First-principles data

compound; symmetry; system; theory; remark; result; lab value
Ba2SrO3; Cmcm; -; DFT (PBEsol); -; "average high-frequency dielectric constant 4.493; zero-frequency electronic refractive index (directional average) 2.120"; -
SrCuZnGa2; I-4m2; -; PET-OMAD-S (machine-learned potential); -; compression modulus 60 GPa; -
ScGe2SbSeS4; Cm; -; MACE-MPA-0 (machine-learned potential); -; volume 24.4 Å^3/atom; -
ZrTaAlC; Cm; -; HSE06 hybrid DFT; -; theoretical band gap 0.00 eV; -
HgIn2SeTe3; P1; -; DFT-LDA; doubtful: it includes the strain energy of another functional's geometry; formation enthalpy -0.28 eV per atom; -
2-MnP4; -; +1% biaxial strain in the (010) plane; MACE-MPA-0+D3(BJ) (machine-learned potential); -; volume 14.0 Å^3/atom; unstrained MnP4 (P-1): volume = 14.61 Å³/atom (diffraction)
HfTi2Ru; P4/mmm; -; PET-OMat-S (machine-learned potential); -; compression modulus 132 GPa; -
Au4AgSn3; Pmm2; +2% uniaxial strain along [001], other dimensions held; TM; -; theoretical band gap 0.00 eV; -
EuC2; I4/mmm; +1% biaxial strain in the (001) plane; PET-OMat-S (machine-learned potential); -; lowest zone-centre optic mode frequency (negative when imaginary) 221.0 1/cm; -
β-ZrSi; Cmcm; +2.4% uniaxial strain along [010], other dimensions held; DFT-LDA; -; "density of states within about 0.2 eV of the Fermi energy 0.299 states/eV per atom; ⟨vF⟩ 4.896 10⁵ m/s"; -
ZrNb5; Cmmm; -; SevenNet-0 (machine-learned potential); without LO-TO splitting; highest-frequency Γ mode without LO–TO splitting 158 1/cm; -
CsNaPH; P3m1; -; DFT (PBEsol); -; "lowest zone-centre optic mode frequency (negative when imaginary) 84.17 1/cm; average high-frequency dielectric constant 4.915; zero-frequency electronic refractive index (directional average) 2.217"; -
MgZn3O4; P-4m2; +3% biaxial strain in the (001) plane, other dimensions held; HSE06 hybrid DFT; -; theoretical band gap 2.77 eV; Mg0.25Zn0.75O (alloy, wurtzite, P63mc): band gap = 3.8 eV (film, 300 K, optical absorption)
SeO2; P2_12_12_1; -; PET-OMAD-S (machine-learned potential); without LO-TO splitting; highest-frequency Γ mode without LO–TO splitting 921 1/cm; -
Mo2RhNi; Pmmm; -; r2SCAN meta-GGA; -; "polycrystalline transverse sound velocity 3.410 km s⁻¹; Debye temperature (elastic) 473.0 K"; -
TaRu5Si4; P4/mmm; -; r2SCAN+SOC; -; density of states within about 0.2 eV of the Fermi energy 0.348 states/eV per atom; -